{"formula": "PbCd5S4Se2", "sg": "P3m1, #156", "xc": "TPSS", "remark": "doubtful: it includes the strain energy of another functional's geometry", "heat of formation [eV atom⁻¹]": -0.55}
{"formula": "beta-MoGe2", "case": "uniaxial strain ∥ [110]: +0.8%", "xc": "DFT (PBEsol)", "atomic volume [Å^3/atom]": 14.9, "expt.": "unstrained MoGe2 (Pnma): volume 15.65 Å³/atom (diffraction)"}
{"formula": "Cs2Te5", "sg": "C2/m, #12", "xc": "revTPSS", "heat of formation [eV atom⁻¹]": -0.60}
{"formula": "Ti4MnAu3", "sg": "P4/mmm, #123", "xc": "r2SCAN meta-GGA", "D_calc [g/cc]": 10.89, "avg. NN distance rNN [Å]": 2.728, "length of lattice vector a [Å]": 2.995, "c-axis lattice parameter [Å]": 14.24, "average distance from the Au site to its 14 nearest neighbors [Å]": 3.005}
{"formula": "BeSe", "sg": "P63/mmc", "case": "at 2 GPa", "xc": "evGW0@r2SCAN", "calculated bandgap energy [eV]": 1.09, "expt.": "BeSe (F-43m) at ambient pressure: band gap 4.2 eV"}
{"formula": "YLuAl2O6", "sg": "P-3m1, #164", "xc": "r2SCAN meta-GGA", "atomic volume [Å^3/atom]": 11.5}
{"formula": "Cu2BiAlSe4", "sg": "I-42m, #121", "xc": "r2SCAN meta-GGA", "harmonic average of the effective mass of holes over crystal directions [mₑ]": 0.560}
{"formula": "C6Cl4F8N2O6", "sg": "P-1, #2", "xc": "rVV10", "atomic volume [Å^3/atom]": 14.3}